Simulation summary

crystal & symmetry & system & theory & remark & result & measured \\
\hline
GeO2 & Ibam & at 6 GPa & PBEsol+D3(BJ) & - & cell volume per atom 11 Å³ per atom & GeO2 (P42/mnm) at ambient pressure: volume = 9.26 Å³/atom (diffraction) \\
α-TiPt & - & - & DFT-HSE06 & - & wavenumber of the lowest-lying optical phonon at the Brillouin zone centre (negative if imaginary) 74.66 cm^-1 & - \\
Hf4AsGaN2 & P-6m2 & on the lattice of Hf4AuGaN2 & DFT-HSE06 & - & density of states within about 0.2 eV of the Fermi energy 0.315 states/eV per atom & - \\
Ti$_{4}$S$_{7}$O & #1 & - & MACE-MPA-0 (machine-learned potential) & doubtful; without LO-TO splitting & ω$_{max}$(Γ) 677 cm^-1 & - \\
gallium orthoniobate & #82 & - & PET-OMAD-S (machine-learned potential) & - & modulus of rigidity (Hill average) 16.37 GPa; Young's modulus (Voigt–Reuss–Hill average) 46.31 GPa; C11 115.9 GPa; C12 70.72 GPa; C13 83.34 GPa; C33 103.5 GPa & - \\
Hf$_{3}$Si & #221 & - & AM05 & doubtful & density of states within about 0.2 eV of the Fermi energy 0.838 states/eV per atom & - \\
Cd$_{2}$HfO$_{4}$ & #12 & - & DFT-PBEsol & - & m$_{e}$* 0.27 m₀ & - \\
RbTlSe & #160 & - & DFT-PBEsol & - & Θ$_{D}$ (elastic) 112.7 K & - \\
Ti$_{4}$ZnInN$_{2}$ & #187 & -3% [1$\bar{1}$00] uniaxial strain, lateral dimensions fixed & DFT-HSE06 & - & wavenumber of the lowest-lying optical phonon at the Brillouin zone centre (negative if imaginary) 82.13 cm^-1 & - \\
NaTlSSe & #24 & - & BLYP & doubtful: it relaxed to a cell whose proportions differ from the given one's by over 8% & m$_{e}$* 0.23 m₀ & - \\
Ti6NbAlC4 & P-6m2 & - & SOGGA & - & E$_{form}$ -0.7 eV per atom & - \\
Nb6CN5 & P-6m2 & - & SOGGA & - & cell volume per atom 11 Å³ per atom & - \\
CdPbN$_{2}$ & #122 & - & vdW-DF-cx & without LO-TO splitting & ω$_{max}$(Γ) 538 cm^-1 & - \\
Ti$_{5}$VC$_{3}$N$_{3}$ & #156 & - & AM05 & - & cell volume per atom 9 Å³ per atom & - \\
ScSbSe & P4/nmm & +1.5% uniaxial strain along [001] & DFT-PBEsol & - & wavenumber of the lowest-lying optical phonon at the Brillouin zone centre (negative if imaginary) 46.90 cm^-1 & - \\
wurtzite boron monophosphide & - & - & DFT-r2SCAN & - & mean κ$_{lat}$ (T = 300 K) 402.3 W/m-K; κ$_{lat}$ ⊥ c at room temperature 425.4 W/m-K; κ$_{L}$,c(300 K) 356.0 W/m-K; average lattice thermal conductivity of the isotopically pure crystal at room temperature 436.5 W/m-K & BP (F-43m): thermal conductivity = 490 W/(m K) (295 K, time-domain thermoreflectance), thermal conductivity = 350 W/(m K) (300 K); BP (zincblende, F-43m): thermal conductivity = 4.6 W/(cm K) \\